Computed values

As measured, unstrained Sb2Te3 (trigonal, R-3m) has a hole mass of 0.34 m_e (density-of-states). antimony telluride (Sb2Te3) [Pnma] ((100) biaxial strain, ε = +1%) was studied in DFT-LDA (remark: doubtful), where its directionally averaged hole effective mass (harmonic mean) equals 0.236 m_0.
Within r2SCAN meta-GGA, the tin antimonide Sn3Sb4 [I-43d] (at a pressure of 3 GPa) is found to have a N(E) within ~0.4 eV of EF of 0.542 states/eV per atom.
Within PET-OMat-S (machine-learned potential), InAlAsP [Pmn2_1] (using the InGaAsP cell parameters) is found to have a lowest zone-center optical phonon frequency (negative if imaginary) of 64.61 1/cm.
Within rev-vdW-DF2, RbTe2Se6 [R-3m] (at a pressure of 1 GPa) is found to have a N(E) within ~0.4 eV of EF of 0.611 states/eV per atom.
Within PET-OMat-S (machine-learned potential), GaAlPSb [Pm] is found to have a heat of formation of -0.3 eV atom⁻¹.
When In0.5Al0.5P (zincblende random alloy, F-43m) is measured, the smallest direct gap is 2.6 eV (film, low-temperature optical absorption). Within DFT (PBE), CuPt-ordered In0.5Al0.5P [R3m] is found to have a computed bandgap of 1.4 eV.
As measured, unstrained GaN (P63mc) has a band gap of 3.45 eV (298 K, direct). Within HSE06@PBE, gallium nitride (GaN) (+1% biaxial strain in (0001), no Poisson relaxation) is found to have a computed bandgap of 3.1 eV.
LiMnSi2O6 [C2/c] was studied in PBE+U, where its lattice parameter along the a axis equals 9.945 Å, its b-axis lattice constant equals 8.951 Å, its lattice constant c equals 5.310 Å and its β angle of the conventional unit cell equals 112.1 deg.
Within vdW-DF, WTaSeTe3 [P3m1] (remark: doubtful: it includes the strain energy of another functional's geometry) is found to have a heat of formation of -0.1 eV atom⁻¹.
Within DFT (PBEsol), chromium tantalate (CrTaO4) [I4_1md] ((001) biaxial strain, ε = +1%) is found to have a lattice parameter along the a axis of 6.643 Å, a lattice constant c of 5.925 Å, a density of 7.544 g/cc, a mean nearest-neighbour distance of 1.946 Å, a shortest bond length from Cr to its first coordination sphere of 1.962 Å and a longest Cr–X distance (X = first-shell neighbor) of 2.014 Å.
Within DFT (PBE), TeMoO6 [I4/m] (remark: doubtful) is found to have a directionally averaged hole effective mass (harmonic mean) of 1.730 m_0.
In experiments on ZnS (P63mc), the bulk modulus is 76.4 GPa (single crystal). Within DFT-LDA, wurtzite zinc sulfide is found to have a bulk elastic modulus of 82 GPa.
Within PBE+D3, ordered Sn0.75Ge0.25S2 [P2/m] is found to have an electron effective mass m* of 0.54 m_0.
Within r2SCAN meta-GGA, GeCSi6 [R3] ((0001) biaxial strain, ε = -3%) is found to have a lattice parameter along the a axis of 8.650 Å, a lattice constant c of 5.742 Å, a density of 3.390 g/cc, a mean nearest-neighbour distance of 2.101 Å, a shortest bond length from C to its first coordination sphere of 1.972 Å and a longest C–X distance (X = first-shell neighbor) of 2.075 Å.
Within DFT (PBEsol), a sheet of HfNbSe4 (+1% uniaxial strain in its plane, at right angles to a shortest lattice vector) is found to have a N(E) within ~0.2 eV of EF of 0.429 states/eV per atom, an E_strain of 0.610 meV/atom and a 2D uniaxial stress σ (positive in tension) of 0.676 N/m.
HfPtSe4 [P2/m] (at 8 GPa) was studied in r2SCAN+rVV10 (remark: doubtful), where its N(E) within ~0.2 eV of EF equals 0.056 states/eV per atom.
Within rev-vdW-DF2, the lead indium sulfide Pb3In2S6 [P3m1] is found to have a density of 5.468 g/cc, a mean nearest-neighbour distance of 2.665 Å, a lattice parameter along the a axis of 4.029 Å, a lattice constant c of 22.54 Å and an avg. NN distance at the Pb site (4 neighbors) of 2.848 Å.
Within DFT (PBEsol), the scandium bismuth gallium oxide ScBi2GaO6 [R-3] ((0001) biaxial strain, ε = -1%) is found to have a lattice parameter along the a axis of 5.617 Å, a lattice constant c of 13.63 Å, a density of 8.406 g/cc, a mean nearest-neighbour distance of 2.072 Å, a shortest bond length from O to its first coordination sphere of 1.981 Å and a longest O–X distance (X = first-shell neighbor) of 2.086 Å.
Within rev-vdW-DF2, TiSi2C3 [Imm2] is found to have a N(E) within ~0.2 eV of EF of 0.432 states/eV per atom.
Experiment gives unstrained LaAlO3 (Pm-3m) a volume of 11.08 Å³/atom (diffraction). lanthanum aluminate (LaAlO3) [I4/mcm] (uniaxial strain ε = +2% along [001]) was studied in PET-MAD-S 1.6 (machine-learned potential), where its atomic volume equals 11 Å³/atom.
Within r2SCAN meta-GGA, the Re-Ru compound ReRu [Pm-3m] is found to have a net magnetic moment μ of 0.5 Bohr magnetons per atom.
Within PBE+D3(BJ), the Ag-Cu-In compound AgCu2In [P3m1] (remark: doubtful: it includes the strain energy of another functional's geometry) is found to have a heat of formation of 0.1 eV atom⁻¹.
Within r2SCAN meta-GGA, the Hg-Au-Bi compound Hg2AuBi [F-43m] (at a pressure of 1.5 GPa) is found to have a lattice parameter along the a axis of 7.224 Å, a density of 14.22 g/cc, a mean nearest-neighbour distance of 3.128 Å, a shortest bond length from Au to its first coordination sphere of 3.128 Å, a longest Au–X distance (X = first-shell neighbor) of 3.128 Å and a relative change in volume ΔV/V0 of -2.272 %.
Sr3HfMoO7 [I4mm] was studied in r2SCAN meta-GGA, where its net magnetic moment μ equals 0.1 Bohr magnetons per atom.